First-principles data

[hybrid DFT (HSE06)] Sn3SSe5 (Cm): calculated direct gap Eg,dir = 1.456 eV; vs expt.: Sn3SSe5 (alloy, P-3m1): optical gap 1.41 eV (300 K, piezoreflectance)
[hybrid DFT (HSE06)] Fe3Au8 (C2/m), spins alternating (010) planes: net magnetic moment μ = 0.00 μ_B/atom
[TASK] BeCd3S4 (I-42m): orientationally averaged effective hole mass (harmonic average) = 0.499 m_e
[LMBJ] Cs2Te5 (C2/m): calculated band gap = 0.93 eV
[TM] W2TiO6 (P-6m2) (remark: doubtful: it includes the strain energy of another functional's geometry): E_form = -2.11 eV atom⁻¹
[hybrid DFT (HSE06)] CoAgNa2Cl6 (P-3m1): calculated band gap = 2.50 eV
[DFT (PBEsol)] PtY2 (Pnma): electronic DOS in a window of about ±0.4 eV centered on the Fermi energy = 0.925 states/eV per atom
[r2SCAN+D3(BJ)] ordered TaMoS3.5Te0.5 (P3m1), uniaxially strained by -1% along [1-100]: unit cell dimension a = 3.268 angstrom, c-axis length = 25.01 angstrom, ρ = 6.458 g/cc, average nearest-neighbor distance = 2.454 angstrom, shortest Mo–neighbor distance in the first coordination shell = 2.397 angstrom, longest Mo–neighbour distance in the first coordination sphere = 2.703 angstrom
[hybrid DFT (HSE06)] ordered CoAl0.5In0.5O4 (P-1), in the unit cell of Ir2AlInO8: net magnetic moment μ = 0.33 μ_B/atom
[hybrid DFT (HSE06)] chalcopyrite CuBSe2 (I-42d), under biaxial strain of -1.5% in the (001) plane: calculated band gap = 2.53 eV
[DFT (r2SCAN)] monoclinic yttria, biaxially strained by +4.5% in the (010) plane, cell otherwise fixed: orientationally averaged effective hole mass (harmonic average) = 1.339 m_e, ΔE vs. the undeformed cell = 53.82 meV/atom, average in-plane stress (σxx + σyy)/2 (tensile > 0) = 12.97 GPa
[DFT (PBEsol)] H8N2ClF (F-43m): mean atomic volume = 7.6 A^3/atom
[SCAN] HfBi2PbO6 (R3): calculated direct gap Eg,dir = 2.704 eV
[HISS] 2H-zinc sulphide: calculated direct gap Eg,dir = 3.992 eV, ΔE relative to P3m1 = 2.86 meV/atom; vs expt.: band gap 3.91 eV (2H, 2 K, gap at Gamma)
[AM05] GaInFe6B (P-6), spin-unpolarized (remark: doubtful: it includes the strain energy of another functional's geometry): energy difference E − E(FM start) = 310.1 meV per Fe atom
[r2SCAN+rVV10] stannous oxalate (C2/c), under biaxial strain of -1% in the (001) plane: calculated band gap = 2.71 eV